DFT results

HgAg2Yb3Ge3 (Cm, monoclinic); PBEsol; V/N: 20.4 Å³ per atom
Cr6V7 (R-3m, rhombohedral), (0001) biaxial strain, ε = +4.5%; PBEsol; calculated VBM–CBM gap: 0.00 eV
Ni4Ti3 (R-3, rhombohedral), at 6 GPa; r2SCAN; calculated VBM–CBM gap: 0.00 eV
C7H5BrO2 (P21, monoclinic); r²SCAN+rVV10; electron effective mass: 3.97 m_0
Fe5Al (C2/m), spins ferromagnetic; PBEsol; lattice parameter along the a axis: 8.888 Å; unit cell dimension b: 2.841 Å; c lattice constant: 5.663 Å; mass density: 7.503 g cm⁻³; mean nearest-neighbour distance: 2.412 Å; conventional-cell β: 108.6 deg
CuLi7 (Cmmm, orthorhombic), +4.5% shear deformation between [010] and [100]; HSE06 (remark: doubtful: it relaxed to a cell whose proportions differ from the given one's by over 8%); calculated VBM–CBM gap: 0.00 eV
Ba2Sc2O5 (C2/m); SCAN; calculated lowest direct band-gap energy E_dir: 4.303 eV
NiMnCoFe3 (P4mm, tetragonal), (001) biaxial strain, ε = -0.8%; PBEsol; ε⊥ (normal to the (001) plane): 1.371 %
beta-AlAgO2; DD-PBE0; calculated VBM–CBM gap: 2.89 eV; vs lab value: band gap = 2.95 eV (powder)
In6CoLa (P4/mmm, tetragonal); HSE03; K0: 65 GPa
MgNi2O3 (C2/m); r2SCAN (remark: doubtful); electron effective mass: 1.15 m_0
GaNi8 (I4/mmm, tetragonal); PBEsol; magnetic moment per atom: 0.34 μ_B/atom
Co3MnTe2Se2 (Cmm2, orthorhombic); SevenNet-l3i5 (machine-learned potential); formation energy: -0.17 eV per atom
Ag2CuS2 (P21/c), at 8 GPa; PBEsol; density of electronic states g(E) within roughly 0.2 eV on either side of the Fermi level: 0.380 states/eV per atom
langasite-type Ca3Al3Si2TaO14; r²SCANh; calculated VBM–CBM gap: 6.19 eV
AlBaBr6 (Fm-3m, cubic); PBEsol; density of electronic states g(E) within roughly 0.2 eV on either side of the Fermi level: 1.291 states/eV per atom